Simulation summary

* ZnMn2Ti2O8 (space group Cmce): PBE+U V/N 11.8 Å³ per atom
* CdZnTe2 (space group R3m), -3.6% biaxial strain in the (0001) plane, other dimensions held: WC electron band mass 0.06 m_0
* kieserite-type H2NiSeO5: DFT (PBE) (remark: doubtful) electron band mass 3.55 m_0
* rhombohedral bismuth, -3% uniaxial strain along [1-100]: DFT (PBEsol) (remark: doubtful) near-Fermi-level density of states (DOS, window half-width ≈ 0.2 eV) 0.106 states/eV per atom
* Zr2S3Se, 2D form, -0.8% biaxial strain in its plane: GLLB-SC (remark: doubtful) electron band mass 1.44 m_0
* InGa4P5 (space group Imm2), +4.5% uniaxial strain along [100], other dimensions held: PBE0@PBE calculated band gap 2.14 eV
* SnSiO4 (space group F-43m): DFT (PBE) calculated band gap 2.78 eV
* hexagonal yttrium orthoaluminate (space group P6_3/mmc): TPSS V/N 11.9 Å³ per atom; vs measured: volume 12.34 Å³/atom (diffraction)
* VTaO4 (space group Cmc21): r²SCANh (remark: not the ground state) calculated band gap 2.56 eV
* HfSn3Se8 (space group Pm-3m): DFT (r2SCAN) formation enthalpy -0.25 eV atom⁻¹
* Al4TeSeS2, 2D form: WC calculated Eg (direct) 1.342 eV
* Cu2ClBr (space group R-3m): DFT (LDA) V/N 16.2 Å³ per atom